Calculated properties

| Crystal | Space group | Theory | Remark | Result | observed |
|---|---|---|---|---|---|
| CeTe3 | Cmcm | RPBE | it relaxed far from the starting structure | atomic volume 38.0 Å³ per atom | CeTe3 (Ama2): volume = 31.13 Å³/atom (diffraction) |
| braunite (Mn7SiO12) | - | rVV10 | - | calculated energy gap 0.17 eV | - |
| orthorhombic MgTe2O5 | Pbcn | revPBE+D3 | - | heat of formation -1.46 eV/atom | - |
| geikielite (MgTiO3) | R-3 | vdW-DF-cx | - | orientation-averaged shear modulus G 88.9 GPa; orientation-averaged Young's modulus 227 GPa; Poisson's ratio (polycrystalline average) 0.276; elastic constant C11 324 GPa; elastic constant C12 138 GPa; elastic constant C13 88.0 GPa | - |
| hexagonal ReB2 | - | vdW-DF-cx | - | orientation-averaged shear modulus G 277 GPa; orientation-averaged Young's modulus 656 GPa; Poisson's ratio (polycrystalline average) 0.185; elastic constant C11 647 GPa; elastic constant C12 166 GPa; elastic constant C13 129 GPa | shear modulus = 276 GPa (polycrystal, 300 K, resonant ultrasound spectroscopy), Young's modulus = 642 GPa (polycrystal, 300 K, resonant ultrasound spectroscopy), Poisson's ratio = 0.163 (polycrystal, 300 K, resonant ultrasound spectroscopy), C11 = 674 GPa (hexagonal ReB2 type, 295 K, resonant ultrasound spectroscopy), C12 = 192 GPa (hexagonal ReB2 type, 295 K, resonant ultrasound spectroscopy), C13 = 185 GPa (295 K, resonant ultrasound spectroscopy) |
| orthorhombic Ca2CuO3 | Immm | r2SCAN+U | - | elastic constant C33 275 GPa; elastic constant C44 114 GPa; elastic constant C66 42.3 GPa | - |
| orthorhombic MgNb2O6 | Pbcn | r2SCAN+D3 | - | calculated energy gap 4.12 eV | optical gap = 4.2 eV (single crystal, 15 K, optical absorption edge) |
| cubic Tl3TaS4 | I-43m | r2SCAN+D4 | - | atomic volume 29.1 Å³ per atom | volume = 28.20 Å³/atom (diffraction) |